Computed values

* ZrNi3 (Pm-3m): AM05 K0 187 GPa
* cubic potassium iodide (KI) (Pm-3m): MS2 K0 14 GPa; vs observed: bulk modulus = 24.2 GPa (8-coordinate, high-pressure phase)
* cubic sodium thioarsenate (Na3AsS4) (P-43m): SevenNet-l3i5 (machine-learned potential) K0 5 GPa
* La2NiAlO6 (P4/mmm): PET-OMat-S (machine-learned potential) K0 174 GPa
* rhombohedral ScAl3O6 (R3): SevenNet-l3i5+D3(BJ) (machine-learned potential) K0 219 GPa
* B2 MgAu (Pm-3m): DFT-PBE K0 82 GPa
* cubic LiPdIn2 (Fm-3m): PET-MAD-S 1.6 (machine-learned potential) K0 72 GPa
* cubic CoTi (Pm-3m), fixed CoFe cell: PET-OMat-S (machine-learned potential) K0 286 GPa; vs observed: unstrained CoTi (Pm-3m): bulk modulus = 154 GPa
* hexagonal InGaTe2 (P6_3mc): PBE+D3(BJ) K0 24 GPa
* CsCl-type ScRu: DFT-PBE K0 144 GPa
* cubic Li3NbS4 (P-43m): MACE-MPA-0 (machine-learned potential) K0 15 GPa
* cubic RbTaF3 (Pm-3m), fixed RbVF3 cell: MACE-MPA-0 (machine-learned potential) K0 46 GPa
* orthorhombic Li2Mg (Cmcm): PET-OMat-S (machine-learned potential) K0 20 GPa
* wurtzite beryllium telluride: PBE+D2 K0 67 GPa; vs observed: BeTe (zinc blende (B3), F-43m): bulk modulus = 66.8 GPa (powder, 300 K)
* monoclinic In3Ga3NSb5 (Cm): PET-OMAD-S (machine-learned potential) K0 51 GPa
* GeSi4C4Sn (P3m1): MACE-MPA-0 (machine-learned potential) (remark: doubtful: it relaxed to a cell whose proportions differ from the given one's by over 8%) K0 129 GPa
* cubic Zn3Mn (Pm-3m), fixed Ni3Mn cell: SevenNet-0 (machine-learned potential) K0 253 GPa
* tetragonal CaLa2Se4 (I-42d): PET-MAD-S 1.6 (machine-learned potential) K0 55 GPa
* trigonal Ga6Al2P7As (P3m1): PET-OMat-S (machine-learned potential) K0 76 GPa
* monoclinic LuScSi2O7 (C2/m), C2 ordering, 67% unlike pairs: SevenNet-0 (machine-learned potential) K0 150 GPa
* tetragonal InGaAl2Sb4 (P-4m2): DFT-PBE K0 45 GPa
* trigonal Cd3Zn3Se2Te4 (P3m1): Stillinger-Weber (force field) K0 50 GPa
* rhombohedral Ge2SSe (R-3m): DFT-PBE K0 61 GPa
* trigonal ZrSSe (P3m1): PBE+D3(BJ) K0 38 GPa
* tetragonal TiWC2 (P4/mmm): DFT-r2SCAN K0 332 GPa
* La3Ti2AlO9 (P4/mmm): MACE-MPA-0 (machine-learned potential) K0 202 GPa
* orthorhombic W2Mo2Ge3Si5 (Amm2): MACE-MPA-0 (machine-learned potential) K0 225 GPa
* monoclinic Ag2CuSn (P2_1/m): PET-OMat-S (machine-learned potential) K0 83 GPa
* rhombohedral ZrRuSiN (R3m): PET-OMat-S (machine-learned potential) (remark: doubtful: it relaxed to a cell whose proportions differ from the given one's by over 8%) K0 124 GPa
* tetragonal LaMnZn2 (P4/mmm): PET-OMat-S (machine-learned potential) K0 56 GPa
* triclinic CuH4NiO4 (P-1): rVV10 K0 56 GPa
* tetragonal Zr2CS2 (I4/mmm): PBE+D3(BJ) K0 61 GPa